1. D019 GaFe3: DFT (r2SCAN) largest atom-resolved magnetic moment 2.61 Bohr magnetons, net magnetization 1.76 T, magnitude of the spin polarisation P at the Fermi energy 22 %, energy gain of the FM state over the most stable alternative spin configuration 61 meV per magnetic atom; vs experimental value: GaFe3 (Fm-3m): ordered moment = 2.5 μB (for Fe)
2. Co8Ge [I4/mmm, no. 139]: DFT (r2SCAN) largest atom-resolved magnetic moment 1.89 Bohr magnetons, net magnetization 1.65 T, magnitude of the spin polarisation P at the Fermi energy 57 %, energy gain of the FM state over the most stable alternative spin configuration 221 meV per magnetic atom
3. ZnFe [P4/nmm, no. 129]: DFT (r2SCAN) largest atom-resolved magnetic moment 2.75 Bohr magnetons, net magnetization 0.00 T, magnitude of the spin polarisation P at the Fermi energy 0.00 %, energy gain of the FM state over the most stable alternative spin configuration -55 meV per magnetic atom
4. GaZr3 [Pm-3n, no. 223]: DFT (r2SCAN) (remark: the magnetic order is undecided) largest atom-resolved magnetic moment 0.04 Bohr magnetons, net magnetization 0.04 T, magnitude of the spin polarisation P at the Fermi energy 34 %
5. NiMnF8 [Imm2]: r2SCAN+rVV10 largest atom-resolved magnetic moment 2.25 Bohr magnetons, net magnetization 0.00 T, energy gain of the FM state over the most stable alternative spin configuration -1.2 meV per magnetic atom
6. Ga2Ni15FeSb2 [R-3m, no. 166]: DFT (r2SCAN) largest atom-resolved magnetic moment 3.31 Bohr magnetons, net magnetization 0.36 T, magnitude of the spin polarisation P at the Fermi energy 53 %, energy gain of the FM state over the most stable alternative spin configuration 36 meV per magnetic atom
7. TiCr3S6 [P-31c, no. 163]: DFT (r2SCAN) largest atom-resolved magnetic moment 2.75 Bohr magnetons, net magnetization 0.00 T, energy gain of the FM state over the most stable alternative spin configuration -7 meV per magnetic atom
8. MnMg2GeO6 [R3, no. 146]: r2SCAN+U largest atom-resolved magnetic moment 2.63 Bohr magnetons, net magnetization 0.37 T, energy gain of the FM state over the most stable alternative spin configuration 5 meV per magnetic atom
9. Al5Co6Y7 [C2/m, no. 12]: DFT (r2SCAN) largest atom-resolved magnetic moment 1.27 Bohr magnetons, net magnetization 0.00 T, magnitude of the spin polarisation P at the Fermi energy 0.00 %, energy gain of the FM state over the most stable alternative spin configuration -21 meV per magnetic atom
10. CuIn4Nb5O20 [P-1]: DFT (r2SCAN) (remark: the magnetic order is undecided) largest atom-resolved magnetic moment 1.03 Bohr magnetons, net magnetization 0.07 T, energy gain of the FM state over the most stable alternative spin configuration 0.0 meV per magnetic atom
11. AgCs2 [P42/mnm, no. 136]: DFT (r2SCAN) largest atom-resolved magnetic moment 0.06 Bohr magnetons, net magnetization 0.04 T, magnitude of the spin polarisation P at the Fermi energy 5 %
12. Ni5Li2H3 [I4/mmm, no. 139]: DFT (r2SCAN) largest atom-resolved magnetic moment 0.77 Bohr magnetons, net magnetization 0.00 T, magnitude of the spin polarisation P at the Fermi energy 0.00 %, energy gain of the FM state over the most stable alternative spin configuration -5 meV per magnetic atom